Computed values

| Crystal | Symmetry | Case | Functional | Remark | Result | measured |
|---|---|---|---|---|---|---|
| Zn4SeTe3 | P-4m2, no. 115 | - | Stillinger-Weber (force field) | - | V/N 26.9 Å³/atom | - |
| PbZrBa2O6 | Fm-3m, no. 225 | -3% biaxial strain in the (001) plane, other dimensions held | DFT-PBE | doubtful | orientationally averaged effective hole mass (harmonic average) 1.239 m_0 | - |
| AlGa2PAs2 | C2, no. 5 | +0.75% biaxial strain in the (001) plane | GFN1-xTB (tight binding) | - | V/N 22.9 Å³/atom | - |
| CeAg2As2 | P-3m1, no. 164 | - | PET-OMat-S (machine-learned potential) | - | isotropic shear modulus μ (Hill approximation) 31.68 GPa; E_VRH 83.34 GPa; elastic tensor component C11 133.7 GPa; elastic tensor component C12 47.36 GPa; elastic tensor component C13 51.10 GPa; elastic tensor component C33 111.9 GPa | - |
| Sn2CuAg5 | Pmm2, no. 25 | -4.5% uniaxial strain along [100] | DFT-PBEsol | doubtful | E(ε) − E(0) 9.449 meV/atom | - |
| cubic ZrBaO3 | Pm-3m, no. 221 | started as R3m | DFT-r2SCAN | - | ε(0) 53.8 | static permittivity = 43 (ceramic, at 1 MHz) |
| CuO | P42/mmc, no. 131 | +1.5% biaxial strain in the (001) plane | DFT (LDA) | without LO-TO splitting | highest phonon wavenumber at q = 0 (without LO–TO splitting) 571 cm⁻¹ | unstrained CuO (monoclinic (tenorite), C2/c): highest zone-centre phonon = 625 cm⁻¹ (powder, 300 K, Raman spectroscopy) |
| MoWO6 | P4/mmm, no. 123 | - | DFT-PBEsol | - | cell parameter a 3.800 angstrom; c lattice constant 7.598 angstrom; volumetric mass density 5.689 g/cm3; mean nearest-neighbor separation 1.898 angstrom; shortest bond length from O to its first coordination sphere 1.895 angstrom; distance from oxygen to the furthest atom in its first coordination sphere 1.905 angstrom | - |
| AlInSb2 | P3m1, no. 156 | -1% uniaxial strain along [11-20] | DFT (LDA) | - | average electron effective mass 0.06 m_0 | - |
| ZnMgO2 | Cm, no. 8 | Cm order with 44% unlike pairs | DFT-PBE | - | relative energy taking the Cm atomic ordering with 56% unlike-species pairs as zero 1.937 meV/atom | - |
| GaAs | R-3m, no. 166 | - | DFT-PBEsol | - | V/N 23.0 Å³/atom | GaAs (F-43m): volume = 22.59 Å³/atom (diffraction) |
| tetragonal TiBaO3 | P4mm, no. 99 | -1% uniaxial strain along [100] | DFT-HSE06 | - | computed band gap 3.29 eV | unstrained TiBaO3 (P4mm): band gap = 3.05 eV (approximate value) |
| MgSr4Li | I422, no. 97 | -1.5% biaxial strain in the (100) plane | DFT-PBEsol | - | V/N 42.1 Å³/atom | - |
| CdZn2Mg3S3Se3 | P31m, no. 157 | +1.2% uniaxial strain along [0001] | DFT-PBEsol | - | ε(0) 8.5 | - |
| MgCdIn4O8 | F-43m | - | MACE-MPA-0 (machine-learned potential) | - | isotropic aggregate VP 5.566 km s⁻¹; vt (polycrystal) 2.848 km s⁻¹; Debye temperature ΘD from the average sound velocity 395.6 K | - |
| MgPb | Pmma | - | DFT-PBE | - | computed band gap 0.00 eV | - |
| Zn2HgBeTe4 | C2, no. 5 | +1.6% biaxial strain in the (001) plane | DFT-PBEsol | - | orientationally averaged effective hole mass (harmonic average) 0.167 m_0; E(ε) − E(0) 4.030 meV/atom; avg. in-plane stress (+ = tension) 1.472 GPa | - |
| RuAlLa2Se6 | P4/mmm, no. 123 | - | DFT (LDA) | - | DOS near EF (about ±0.2 eV) 0.619 states/eV per atom; spin polarization near the Fermi level -35.45 % | - |
| LiHfTeSe | R3m, no. 160 | at 8 GPa | DFT-PBE | - | DOS near EF (about ±0.2 eV) 0.386 states/eV per atom; ⟨vF⟩ 5.485 10⁵ m/s | - |
| Ni3Co3Ru2 | P-4m2, no. 115 | - | SevenNet-l3i5 (machine-learned potential) | - | enthalpy of formation 0.11 eV atom⁻¹ | - |
| CsCl-type LaMg | - | - | LDA (VWN) | - | DOS near EF (about ±0.2 eV) 1.019 states/eV per atom; ⟨vF⟩ 3.731 10⁵ m/s | - |
| CuLi2S2 | I-4, no. 82 | - | vdW-DF2 | doubtful | DOS near EF (about ±0.4 eV) 0.635 states/eV per atom | - |
| BiSb | R3m | - | DFT-HSE06 | doubtful: the gap is so narrow that the bands may be crossed or inverted | computed smallest direct gap 0.477 eV | - |
| NiPtTi2Si4 | Pm, no. 6 | +0.5% biaxial strain in the (010) plane | DFT-PBE | - | DOS near EF (about ±0.2 eV) 0.605 states/eV per atom; E(ε) − E(0) 0.475 meV/atom; avg. in-plane stress (+ = tension) 0.985 GPa | - |
| demicheleite-(I) (BiSI) | - | +1.5% uniaxial strain along [010] | PBE+D3 | - | computed smallest direct gap 1.654 eV | unstrained BiSI (Pnma): smallest direct gap = 1.63 eV (room-temperature photoluminescence peak) |
| FeNiS2 | Fd-3m | - | PET-OMat-S (machine-learned potential) | without LO-TO splitting | highest phonon wavenumber at q = 0 (without LO–TO splitting) 310 cm⁻¹ | - |
| RhCo | R-3m | at 4 GPa | DFT-r2SCAN | - | net spin moment 1.38 μ_B/atom | - |
| NbBiSn2O6 | - | two-dimensional crystal, +1.6% biaxial strain in its plane | DFT-HSE06 | - | ionisation energy 6.12 eV | - |
| CrTiO2Cl2 | Pmm2, no. 25 | - | rVV10 | - | enthalpy of formation -2.12 eV atom⁻¹ | - |
| AlGa2N3 | P3m1, no. 156 | - | DFT-PBE | - | cell parameter a 3.182 angstrom; c lattice constant 7.795 angstrom; volumetric mass density 5.065 g/cm3; mean nearest-neighbor separation 1.933 angstrom; shortest bond length from Ga to its first coordination sphere 1.957 angstrom; distance from gallium to the furthest atom in its first coordination sphere 1.982 angstrom | - |
| InOOH-type HScO2 | - | - | PET-OMat-S+D3(BJ) (machine-learned potential) | - | V/N 9.5 Å³/atom | - |
| tolbachite (CuCl2) | - | - | DFT (LDA) | - | net spin moment 0.00 μ_B/atom | - |